Computed values

Task: estimate the MACE-MPA-0 (machine-learned potential) result for CsPbIClBr in Pmmm.
Answer: E_f -1.42 eV per atom

Task: estimate the GGA-PBE result for MgCd2S3 in P63mc, #186 (under biaxial strain of +1% in the (10-10) plane).
Answer: unit-cell edge length c 20.39 angstrom, D_calc 3.776 g/cc, mean nearest-neighbour distance 2.523 angstrom, minimum first-shell coordination distance d_min of S 2.480 angstrom, longest S bond length in the first coordination shell 2.582 angstrom and lattice strain Δd/d0 of the (10-10) planes -1.038 %

Q: What does SevenNet-l3i5+D3(BJ) (machine-learned potential) give for CSiO4 in C2221, #20?
A: The ΘD (elastic) is 683.1 K.

Task: estimate the r2SCAN+rVV10 result for hexagonal LiZnSb in P63mc, #186 (at a pressure of 6 GPa).
Answer: V/N 18.2 Å³/atom

Task: estimate the GGA-PBE result for Pb2TiSnO6 in Fm-3m, #225 (+2% [001] uniaxial strain).
Answer: calculated electronic band gap 2.43 eV

Task: estimate the LDA (VWN) result for SnGe3 in P3m1 (+1.5% biaxial strain in the (11-20) plane).
Answer: density of electronic states g(E) within roughly 0.2 eV on either side of the Fermi level 0.104 states/eV per atom

Q: What does GGA-PBE give for HfSnO4 in P-4m2 (remark: doubtful: it includes the strain energy of another functional's geometry)?
A: The E_f is -2.43 eV per atom.

Q: What does SCAN give for RbAu4In6 in P-6m2, #187 (remark: doubtful: it includes the strain energy of another functional's geometry)?
A: The E_f is -0.39 eV per atom.

Task: estimate the r²SCAN result for Cd2SO in P4/mmm, #123.
Answer: calculated Eg^dir 1.478 eV

Q: What does LDA give for ordered W0.5Mo0.5SSe in P-6m2, #187 (under biaxial strain of -1.5% in the (0001) plane)?
A: The calculated Eg^dir is 1.001 eV.
As measured, W0.5Mo0.5SSe (alloy, P63/mmc) has an optical gap of 1.74 eV (nanostructure, UV-Vis absorbance).

Q: What does GGA-PBE give for MnO2 in P42nm?
A: The CBM effective mass is 1.26 mₑ.

Q: What does GGA-PBEsol give for Cr2Si in P-3m1 (remark: doubtful)?
A: The density of electronic states g(E) within roughly 0.2 eV on either side of the Fermi level is 0.863 states/eV per atom, the spin polarization near the Fermi level is -28.82 % and the maximum spin magnetic moment on a single atom is 1.329 Bohr magnetons.